Computed values

Ni4Cu3 (I4/mmm) by MACE-MPA-0 (machine-learned potential) → volume 11 Å³/atom
CaCu2GeSe4 (I-42m), (100) surface, 15.2 Å film by WC (remark: doubtful: it includes the strain energy of another functional's geometry) → surface energy 0.6 J/m2
Sr2Cu3InGe4 (P-4m2), Hg substituting for In, 1 in 4 by DFT (PBEsol) → density of states within about 0.4 eV of the Fermi level 0.324 states/eV per atom
trigonal In2TeSe (P-3m1), free-standing 2D crystal, 1 layer thick by r2SCAN+D3(BJ) → mean electron mass 0.19 m_e
tetragonal IrCuO4 (110) surface (I41md), 4.4 Å thick film by PBEsol+DMFT → largest lasting moment of a d shell in the paramagnet 0.594 μB, largest instantaneous moment of a d shell 0.927 μB, mass enhancement of the quasiparticles 2.162
monoclinic K2Cd2F2BrCl3 (Pm) by SevenNet-0+D3(BJ) (machine-learned potential) → bulk modulus 18 GPa
tetragonal UIr2Si2 (100) surface (P4/nmm), 8.1 Å thick film by DFT (PBEsol) (remark: not the ground state) → surface energy 2.1 J/m2
Y2Se3 (R-3c), (0001) surface, 9.6 Å film by DFT-LDA → electron affinity 4.8 eV
cubic TiFeCuAl (110) surface (F-43m), 12.4 Å thick film by hybrid DFT (HSE06) → calculated band gap 0.0 eV
rhombohedral Ta3WC3 (11-20) surface (R3m), 7.7 Å thick film by vdW-DF-C09 → work function 3.9 eV
TaNb10 (C2/m), (100) surface, 16.2 Å film by r2SCAN+SOC → work function 4.0 eV
monoclinic BiSb3S2Se2Te2 (Pm) by HSE06+D3 → energy of mixing from Sb2SSeTe and Bi2SSeTe in the Pm structure 4.709 meV/atom
Sr2V2O7 (C2/m), (110) surface, 17.6 Å film by mBEEF → ionization energy 6.7 eV
hexagonal LuScO3 (11-20) surface (P63/mmc), 7.0 Å thick film by DFT (PBEsol) → surface energy 1.3 J/m2
Pd3Pb2Te2 (Pmmn) by DFT (r2SCAN) → lattice constant a 6.010 Å, lattice constant b 8.660 Å, lattice constant c 6.584 Å; vs expt.: a = 5.938, b = 8.599, c = 6.317 Å (diffraction, on the paper's own axes)
orthorhombic CaTi2IrO8 (Cmmm), neutral iridium-on-titanium antisite, 24 atoms per supercell by hybrid DFT (HSE06) → density of states within about 0.4 eV of the Fermi level 0.251 states/eV per atom
tetragonal SrZn2Ge2 (P4/nmm) by rev-vdW-DF2 → density of states within about 0.2 eV of the Fermi level 0.250 states/eV per atom
tetragonal MgZr2In (P4/mmm), substitutional zinc on the magnesium site, sublattice concentration 1/8 by PET-OMat-S (machine-learned potential) → substitution energy -0.3 eV
K2HZnSbS4 (P-1), Ba substituting for K (9-fold site), 1 in 8 by hybrid DFT (HSE06) (remark: doubtful: a missing or small moment may come from starting with too little spin, or none) → calculated widest gap near the Fermi level 2.527 eV, calculated gap between filled and empty levels 0.000 eV
orthorhombic CaAg2Si2 (Fmmm) by DFT (r2SCAN) → calculated band gap 0.0 eV
tetragonal K2LaReN4 (I-4) by optPBE-vdW → mean electron mass 0.93 m_e
orthorhombic Zr2PtPd (Pmn21) by DFT (PBEsol) → volume 19 Å³/atom
tetragonal WTi3C4 (100) surface (I4/mmm), 6.4 Å thick film by r2SCAN+SOC (remark: doubtful: it includes the strain energy of another functional's geometry) → surface energy 1.6 J/m2
monoclinic Ge7Si7C2 (Cm), neutral germanium vacancy defect (site 3 of 7), pure-element reservoirs, 32-atom supercell by DFT (PBEsol) (remark: doubtful: it relaxed to a cell whose proportions differ from the given one's by over 8%) → defect formation energy 1.2 eV